AuK₃S₂ (Ibam) was studied in r²SCAN+rVV10, where its mean atomic volume equals 31 Å³ per atom.

AuNb₂C (P6₃/mmc) was studied in r²SCAN+rVV10, where its magnetic moment per atom equals 0.0 Bohr magnetons per atom.

Re2OsC (P-6m2) was studied in r2SCAN, where its magnetic moment per atom equals 0.0 Bohr magnetons per atom.

NaV2F5 (Imm2) was studied in HSE06, where its HSE06 band gap equals 3.13 eV.

Within PBEsol, lithium orthothiostannate (Li₄SnS₄) (Fmm2) is found to have a formation energy per atom of -1.0 eV atom⁻¹.

K2MnF5 (P-1) was studied in r²SCAN+U+rVV10 (remark: the magnetic order is undecided), where its magnetic moment per atom equals 0.5 Bohr magnetons per atom.

Within r2SCAN, Ir₂KGe₂ (P4/mmm) is found to have a crystal density of 9.33 g/cm³, a crystal binding energy relative to isolated atoms of 4.92 eV atom⁻¹ and a DOS at EF of 0.239 per eV per atom.

Within r2SCAN, BaInGaH2 (P3m1) is found to have a magnetic moment per atom of 0.0 Bohr magnetons per atom.

Co₂CaSrO₅ (Pmc2₁) was studied in r2SCAN, where its crystal density equals 4.82 g/cm³, its formation energy with respect to competing phases equals 69 meV/atom and its crystal binding energy relative to isolated atoms equals 5.18 eV atom⁻¹.

Within PBE, CuRe₃Ta₄ (Im-3m) is found to have a formation energy per atom of -0.3 eV atom⁻¹.

Sn₂NaI₅ (I4/mcm) was studied in r²SCAN+rVV10, where its crystal density equals 5.12 g/cm³, its formation energy with respect to competing phases equals 57 meV/atom and its crystal binding energy relative to isolated atoms equals 2.62 eV atom⁻¹.

OsMnVGe (F-43m) was studied in r2SCAN, where its maximum on-site magnetic moment equals 3.11 μB, its saturation magnetization equals 0.10 T and its abs(P(EF)) equals 16 %.

Co₆OF₁₁ (Amm2) was studied in r²SCAN+U, where its maximum on-site magnetic moment equals 2.81 μB, its saturation magnetization equals 0.06 T and its min(E_non-FM) − EFM equals -40 meV per magnetic atom.

Ir₄NiGd (Pmmm) was studied in r2SCAN, where its shear modulus of elasticity equals 99 GPa and its elastic modulus (E) equals 261 GPa.

MgCu₂Se₂ (P-3m1) was studied in r²SCANh, where its calculated minimum vertical gap between the valence and conduction bands equals 1.73 eV, its crystal density equals 5.78 g/cm³ and its formation energy with respect to competing phases equals 37 meV/atom.

zinc-blende magnesium telluride was studied in r2SCAN, where its formation energy per atom equals -1.1 eV atom⁻¹. In experiments on MgTe (phase not stated), the formation enthalpy is -209.3 kJ/mol (298.15 K).

Within r²SCAN+rVV10, YSiTe3 (R-3) is found to have a formation energy per atom of -0.9 eV atom⁻¹.

Within HSE06, CoSbO4 (I41md) is found to have a calculated minimum vertical gap between the valence and conduction bands of 3.49 eV and a crystal density of 6.71 g/cm³.

manganese chloride (MnCl₂) (R-3m) was studied in PBE, where its crystal density equals 2.61 g/cm³, its formation energy with respect to competing phases equals -205 meV/atom and its crystal binding energy relative to isolated atoms equals 3.37 eV atom⁻¹. Experimentally, it has a density of 3.04 g/cm³ (scacchite, X-ray density from cell) and a cohesive energy of 240.4 kcal/mol.

ordered MnSe₀.₅S₀.₅ (P-6m2) was studied in a study of an altermagnet's splitting in HSE06 (with r²SCAN's k-mesh correction) (remark: from a coarse k-mesh), where its mean altermagnetic spin-splitting energy calculated with the HSE06 hybrid functional equals 0.262 eV.

Within r2SCAN, Li₄GeSe₄ (Fmm2) is found to have a crystal density of 3.47 g/cm³, a formation energy with respect to competing phases of 67 meV/atom and a crystal binding energy relative to isolated atoms of 3.29 eV atom⁻¹.

RaCO3 (P63mc) was studied in HSE06, where its calculated band gap equals 5.8 eV.

GaCo₂Ge₂ (P3m1) was studied in r2SCAN, where its calculated band gap equals 0.0 eV.

U₃N₂S (P-3m1) was studied in r2SCAN, where its crystal density equals 12.78 g/cm³, its formation energy with respect to competing phases equals 61 meV/atom, its crystal binding energy relative to isolated atoms equals 6.36 eV atom⁻¹ and its DOS at EF equals 0.74 per eV per atom.

NbMnSr₂O₆ (I4/mmm) was studied in r2SCAN, where its maximum on-site magnetic moment equals 3.19 μB, its saturation magnetization equals 0.00 T and its min(E_non-FM) − EFM equals -18.1 meV per magnetic atom.

Within r2SCAN, GaCsH₄ (Pnma) is found to have a magnetic moment per atom of 0.0 Bohr magnetons per atom.

CuBiSCl₂ (Cmcm) (gap: HSE06, wavelength: 1550, thickness: 500) was studied in PBE with spin-orbit coupling, by independent particles and with the shift to HSE06's gap, at long wavelengths, where its static refractive index (independent-particle approximation with spin-orbit coupling) equals 3.00 and its static birefringence Δn (IPA, with SOC) equals 0.298.

Within PBE, ZnTe (R3m) is found to have a magnetic moment per atom of 0.0 Bohr magnetons per atom.

Within r2SCAN, BeCuTi (Imma) is found to have a mean atomic volume of 12 Å³ per atom.

IrLaSi₃ (I4mm) was studied in PBE, where its mean atomic volume equals 18 Å³ per atom. As measured, it has a volume of 17.99 Å³/atom (diffraction).

Cs2Ba(O2)2 (Fddd) was studied in r2SCAN, where its formation energy with respect to competing phases equals 10 meV/atom.

pyrite-type SiN₂ was studied in r2SCAN, where its shear modulus of elasticity equals 369 GPa and its elastic modulus (E) equals 820 GPa.